formula & symmetry & system & method & remark & result & experiment \\
\hline
CoCu & P3m1 & - & r2SCAN & - & DOS near E$_F$ (about ±0.2 eV) 0.486 states/eV per atom; spin polarisation near the Fermi level -41.91 %; maximum local spin moment 1.947 Bohr magnetons & - \\
ilmenite-type CoMnO$_3$ & - & +3% uniaxial strain along [0001], other dimensions held & PBEsol & - & mean NN distance 1.886 Å; shortest O nearest-neighbour distance 1.870 Å; first-shell O bond distance (max.) 2.152 Å & - \\
Ni-Cu-Al compound NiCu$_3$Al$_8$ & C2 & - & PBEsol & doubtful: it includes the strain energy of another functional's geometry & enthalpy of formation -0.2 eV atom⁻¹ & - \\
rock-salt LiBr & Fm-3m & at 0.5 GPa & r2SCAN & - & conduction-band effective mass 0.37 mₑ & - \\
SiC & R$\bar{3}$m & - & PET-OMat-S (machine-learned potential) & - & bulk modulus B 173 GPa & SiC (β, F-43m): bulk modulus = 220 GPa \\
Al$_3$PAs$_2$ & I$\bar{4}$m2 & - & r2SCAN+rVV10 & - & Debye characteristic temperature from elastic data 444.9 K & - \\
Ga$_2$Al$_2$N$_3$As & R3m & - & MACE-MPA-0 (machine-learned potential) & - & bulk modulus B 131 GPa & - \\
1T-CrSe$_2$ & - & - & r2SCAN+rVV10 & - & total magnetic moment per atom 0.8 Bohr magnetons per atom & - \\
CuPt-ordered Ga$_2$PAs & R3m & +2.25% biaxial strain in the (0001) plane & PBE & - & conduction-band effective mass 0.04 mₑ & - \\
CsCdBr3 & P63/mmc & -0.5% uniaxial strain along [0001] & r2SCAN & - & theoretical bandgap 3.4 eV & unstrained CsCdBr3 (P63/mmc): optical gap = 4.1 eV (experimental value quoted from earlier work) \\
magnesium copper selenide (MgCu$_2$Se$_2$) & P$\bar{4}$m2 & - & PBE+D3(BJ) & - & wavenumber of the lowest-lying optical phonon at the Brillouin zone centre (negative if imaginary) 37.51 cm-1 & - \\
strontium calcium oxide (SrCaO$_2$) & R$\bar{3}$m & +2.4% uniaxial strain along [0001], other dimensions held & PBE & - & hole effective mass (harmonic mean over directions) 0.862 mₑ; E(ε) − E(0) 5.077 meV atom⁻¹; uniaxial stress (+ tensile, − compressive) 4.269 GPa & - \\